First-principles data

compound & symmetry & case & method & electronic DOS in a window of about ±0.2 eV centered on the Fermi energy [states/eV per atom] & average Fermi velocity [10⁵ m/s] & degree of spin polarisation around E$_{F}$ [%] & maximum spin magnetic moment on a single atom [Bohr magnetons] & Drude ħω_p (rms average over x, y and z) [eV] & bulk resistivity × MFP, directional mean [10⁻¹⁶ Ω m²] & measured \\
\hline
Fe3Si & Fm-3m & at 20 GPa & PBE & 0.895 & 1.814 & 30.65 & 2.379 & 3.178 & 11.75 & Fe3Si (DO3 ordered, Fm-3m) at ambient pressure: ordered moment = 1.35 μB (for Fe, polarized neutron diffraction) \\